{"compound": "rhombohedral intermetallic TiAl", "space_group": "R-3m", "method": "PBE", "mean atomic volume [Å3/atom]": 16.8}
{"compound": "FeB-type HfSi", "space_group": "Pnma", "system": "-2% biaxial strain in the (001) plane", "method": "PBE", "mean atomic volume [Å3/atom]": 16.6, "measured": "unstrained HfSi (Pnma): volume = 16.97 Å³/atom (diffraction)"}
{"compound": "monoclinic Pt2S2SeTe", "space_group": "Cm", "system": "-3% uniaxial deformation along [010]", "method": "PBE+D3(BJ)", "mean atomic volume [Å3/atom]": 19.6}
{"compound": "hexagonal TlGaSeTe", "space_group": "P-6m2", "system": "-0.75% uniaxial deformation along [1-100]", "method": "PET-OMat-S+D3(BJ) (machine-learned potential)", "mean atomic volume [Å3/atom]": 29.6}